DFT results

L12 Ag3In, +5.4% shear strain between [110] and [001] / r2SCAN (remark: without LO-TO splitting) / highest-frequency Γ mode without LO–TO splitting: 154 1/cm
ScZn3AlO6 (R3m) / HSE06 / electron effective mass: 0.38 m_e
trigonal AuB (P-3m1) / TM / mean atomic volume: 12 A^3/atom
tetragonal ordered TiMnAl0.5Ga1.5 (I4mm) / PBEsol+DMFT / largest screened d-shell local moment in the paramagnetic phase: 2.551 μ_B / maximum instantaneous local moment of a d shell: 2.964 μ_B
orthorhombic SrTlAlTeSe3 (Aem2) / PET-OMAD-S (machine-learned potential) / ΔEf: -0.9 eV per atom
orthorhombic ordered MoSi0.5Ge0.5 (Cmmm) / PBEsol / transverse wave speed cT in a polycrystalline solid: 2.673 km/s / Debye temperature from elastic constants: 366.1 K
half-Heusler TiPdGe / HSE06 / theoretical minimum direct band gap: 2.012 eV
tetragonal InAl2P2Sb (I-4m2), at 4 GPa / r2SCAN / a: 4.060 angstrom / length of lattice vector c: 17.28 angstrom / ρ: 4.110 g/cm^3 / mean nearest-neighbour distance: 2.434 angstrom / d_min(In–first shell): 2.519 angstrom / distance from In to its farthest first-shell neighbor: 2.519 angstrom
hexagonal K2TiH6 (P-62m), on the lattice of K2HfH6 / r2SCAN (remark: doubtful: two programs disagree under PBEsol; without LO-TO splitting) / highest-frequency Γ mode without LO–TO splitting: 1398 1/cm
orthorhombic CN (Pnnm), +1% uniaxial strain along [010], other dimensions held / optB88-vdW / theoretical minimum direct band gap: 4.625 eV
orthorhombic ordered Cs0.5Rb0.5LiHgS2 (Cmm2) / evGW0@PBEsol / theoretical Eg: 4.1 eV
tetragonal NbSn2 (I4/mcm) / PBEsol+DMFT / largest screened d-shell local moment in the paramagnetic phase: 0.165 μ_B / maximum instantaneous local moment of a d shell: 1.748 μ_B / QP mass enhancement: 1.101
zinc blende HgSe (F-43m), +2% biaxial strain in the (110) plane, other dimensions held / HSE06 / theoretical Eg: 0.0 eV; vs expt.: unstrained HgSe (F-43m): band gap = 0.0 eV (zero-gap material)
trigonal ordered LaPtSb0.5P0.5 (P3m1) / PBEsol / N(E) within ~0.2 eV of EF: 0.415 states/eV per atom / shear modulus (VRH average): 37.47 GPa / modulus of elasticity (Hill average): 100.5 GPa / elastic stiffness c11: 187.4 GPa / elastic stiffness c12: 115.7 GPa / elastic stiffness c13: 74.35 GPa
orthorhombic MnRh (Pmma) / PBEsol (remark: not the ground state; doubtful) / mean atomic volume: 12 A^3/atom; vs expt.: MnRh (Pm-3m): volume = 14.20 Å³/atom (diffraction)
orthorhombic V5Pd (Cmmm) / PBEsol / lowest ω_opt(Γ) (< 0 if imaginary): 141.3 1/cm